ordered PbS₀.₂₅Se₀.₅Te₀.₂₅ (Pmm2, No. 25), at 4.5 GPa; GGA-PBEsol; lattice constant a 4.240 Å; lattice constant b 11.98 Å; lattice constant c 4.240 Å; density 8.842 g/cm³; mean distance to the nearest neighbour 2.932 Å; shortest distance from Pb to its first shell of neighbours 2.847 Å
ordered ZnS₀.₈₇₅Se₀.₁₂₅ (Pm, No. 6), -1.5% uniaxial strain along [010]; GGA-PBE; calculated smallest direct gap 1.726 eV
AlIn₂PSb₂ (I4̄m2, No. 119), on the lattice of In2AlAsSb2; r²SCAN; calculated band gap 0.50 eV
GeC (Cm, No. 8), +2.4% uniaxial strain along [010]; GGA-PBEsol; lattice constant a 10.09 Å; lattice constant b 3.007 Å; lattice constant c 6.880 Å; density 5.621 g/cm³; mean distance to the nearest neighbour 1.859 Å; shortest distance from Ge to its first shell of neighbours 1.945 Å
GaPt₅P (P4/mmm, No. 123); GGA-PBE; density 16.55 g/cm³; mean distance to the nearest neighbour 2.546 Å; lattice constant a 3.945 Å; lattice constant c 6.941 Å; mean distance from the Ga site to its 12 nearest neighbours 2.811 Å [measured: a = 3.9, c = 6.856 Å (tetragonal 1-5-1 layered structure, 300 K, synchrotron powder XRD)]
ordered AlSb₀.₂As₀.₈ (R3m, No. 160); MACE-MPA-0 (machine-learned potential); bulk modulus 75 GPa
fcc Cu; rev-vdW-DF2; density of states within about 0.2 eV of the Fermi level 0.296 states/eV per atom; mean Fermi velocity 11.08 10⁵ m/s
TaScBa₂O₆ (P4/mmm, No. 123); SevenNet-l3i5 (machine-learned potential); volume 14.5 Å³/atom
HfAl (P-6m2), +2% uniaxial strain along [1-100]; MS2; density of states within about 0.2 eV of the Fermi level 1.058 states/eV per atom; mean Fermi velocity 3.800 10⁵ m/s
Ga₃As₂Sb (I4̄m2, No. 119); PET-OMAD-S (machine-learned potential); elastic constant C44 44.31 GPa; Poisson's ratio (Hill average) 0.253; Vickers hardness (empirical estimate) 5.116 GPa; longitudinal speed of sound in a polycrystal 4.346 km/s; transverse speed of sound in a polycrystal 2.501 km/s; elastic Debye temperature 284.4 K
RuNbB (P6̄2m, No. 189), -1.5% uniaxial strain along [11-20]; PET-OMat-S (machine-learned potential); volume 12.4 Å³/atom
BiAsSe₂Te, two-dimensional structure, +2% biaxial strain in its plane; GGA-PBE; mean distance to the nearest neighbour 2.842 Å; height between the outermost atoms 6.930 Å; shortest distance from Te to its first shell of neighbours 3.016 Å; longest distance from Te to its first shell of neighbours 3.272 Å
TaNbCN (P-6m2); GGA-PBEsol; density of states within about 0.2 eV of the Fermi level 0.491 states/eV per atom
PbGe₂Te₂Se (P1, No. 1); GGA-PBEsol (remark: doubtful); hole mass (harmonic mean over directions) 0.204 m_e
GeHfO4 (P21/m); GGA-PBEsol; formation energy -2.58 eV/atom
Mn₃VO₈ (R3̄m, No. 166); PBE+D3(BJ); magnetic moment 0.83 μB/atom
AlZnIr₄B₄ (C2/m, No. 12); GGA-PBEsol; lattice constant a 12.61 Å; lattice constant b 2.907 Å; lattice constant c 6.240 Å; density 13.55 g/cm³; mean distance to the nearest neighbour 2.234 Å; β of the conventional cell 104.3 °
CuLiAg₂Lu₄S₈ (Cm, No. 8); PET-MAD-S 1.6 (machine-learned potential); volume 21.2 Å³/atom
ordered K₀.₅Na₀.₅F (R3̄m, No. 166), +6.75% shear strain between [11-20] and [0001]; HSE06@PBE; calculated band gap 8.32 eV
H₂ZrTeO₆ (R3̄, No. 148), at 4 GPa; GGA-PBE (remark: doubtful); hole mass (harmonic mean over directions) 1.113 m_e
AlCuSSe (R3m, No. 160), -1.5% biaxial strain in the (11-20) plane; GGA-PBE; lattice constant a 3.847 Å; lattice constant c 18.98 Å; density 4.079 g/cm³; mean distance to the nearest neighbour 2.277 Å; shortest distance from Se to its first shell of neighbours 2.476 Å; longest distance from Se to its first shell of neighbours 2.494 Å
Ge7C (P3m1); LDA; formation energy 0.35 eV/atom
ordered Hg₀.₂₅Zn₀.₇₅Se₀.₅Te₀.₅ (P3m1, No. 156), -3% biaxial strain in the (0001) plane; HSE06+D3(BJ); calculated smallest direct gap 0.206 eV
o-HfO₂ (Pca2₁, No. 29), -1.2% biaxial strain in the (001) plane; GGA-PBEsol; energy relative to the unstrained cell 4.849 meV/atom; mean in-plane stress, positive in tension -5.920 GPa
TiSnTe4 (P3m1), at 1.5 GPa; r²SCAN; density of states within about 0.2 eV of the Fermi level 0.473 states/eV per atom
monoclinic KO3Cl (P21/m); LDA; formation energy -1.00 eV/atom [measured: formation enthalpy -93.5 kcal/mol (monoclinic, 298 K)]
Hf₂N (P4₂/mnm, No. 136), at 16 GPa; r²SCAN; volume 14.3 Å³/atom
CuRh2P2I2 (F-43m); GGA-PBE (remark: doubtful); density of states within about 0.4 eV of the Fermi level 0.547 states/eV per atom
ordered LiTa₀.₅Nb₀.₅PI (P6̄m2, No. 187); PW91 (remark: doubtful: it includes the strain energy of another functional's geometry); formation energy -0.42 eV/atom
BiCuTeSe (Pmc2₁, No. 26), +2% biaxial strain in the (100) plane; GGA-PBE; longest distance from Bi to its first shell of neighbours 3.308 Å; strain normal to the (100) plane -1.121 %
Ta₂O₅ (Pmmn, No. 59), +0.75% uniaxial strain along [010]; GGA-PBE; volume 14.2 Å³/atom [measured: unstrained Ta2O5 (Pmmm): volume 12.73 Å³/atom (diffraction)]
CuY (Pm3̄m, No. 221); GGA-PBEsol (remark: without LO-TO splitting); highest zone-center phonon 149 cm-1